When NaAgHgGeSSe3 in P1 is calculated with HSE06 hybrid DFT, the lattice constant a is 5.789 Å, the unit-cell parameter b is 5.820 Å, the c-axis lattice parameter is 7.505 Å, the density is 5.211 g cm⁻³, the average nearest-neighbor distance is 2.432 Å and the d$_{min}$(S–first shell) is 2.224 Å.
We ran GGA-PBEsol on Co1 F6 W1 in R$\bar{3}$, No. 148 (remark: doubtful) and found that its lattice constant a is 5.219 Å.
We ran r2SCAN meta-GGA on CuAl2-type Ta2Ni in I4/mcm (-3% biaxial strain in the (001) plane) and found that its lattice constant a is 6.003 Å, its c-axis lattice parameter is 4.953 Å, its density is 15.65 g cm⁻³, its average nearest-neighbor distance is 2.542 Å, its d$_{min}$(Ni–first shell) is 2.476 Å and its maximum first-shell bond length around nickel is 2.575 Å. As measured, unstrained Ta2Ni (I4/mcm) has a = 6.216, c = 4.872 Å (diffraction).
We ran GGA-PBEsol on C2 Ge1 Si7 in R3m, No. 160 and found that its lattice constant a is 3.543 Å, its c-axis lattice parameter is 44.69 Å, its density is 3.007 g cm⁻³, its average nearest-neighbor distance is 2.118 Å, its d$_{min}$(Si–first shell) is 1.892 Å and its maximum first-shell bond length around silicon is 2.341 Å.
When Ga1 Li2 Mg2 O6 Tl1 in C2, No. 5 (+0.75% isotropic strain within the (001) plane) is calculated with r2SCAN meta-GGA, the lattice constant a is 5.284 Å, the unit-cell parameter b is 9.196 Å, the c-axis lattice parameter is 5.203 Å, the density is 5.981 g cm⁻³, the average nearest-neighbor distance is 2.059 Å and the d$_{min}$(Li–first shell) is 2.082 Å.
When zincblende zinc selenide is calculated with r2SCAN meta-GGA, the lattice constant a is 5.665 Å, the density is 5.273 g cm⁻³, the average nearest-neighbor distance is 2.453 Å and the mean bond length at the Zn site for 4-fold coordination is 2.453 Å. When it is measured, a = 5.65 Å (zinc blende) and the density is 5.3 g/cm³ (polycrystal, hot-pressed).
We ran GGA-PBEsol on hcp cobalt and found that its lattice constant a is 2.456 Å, its c-axis lattice parameter is 3.969 Å, its density is 9.437 g cm⁻³, its average nearest-neighbor distance is 2.439 Å and its mean bond length at the Co site for 12-fold coordination is 2.448 Å. As measured, it has a = 2.51, c = 4.07 Å (hcp) and a density of 8.9 g/cm³ (α, hcp, 293 K).
We ran GGA-PBEsol on As1 Au1 Ca1 in P6$_{3}$mc, No. 186 and found that its lattice constant a is 4.387 Å, its c-axis lattice parameter is 7.818 Å, its density is 7.953 g cm⁻³, its average nearest-neighbor distance is 2.736 Å and its d$_{min}$(Au–any atom) is 2.542 Å.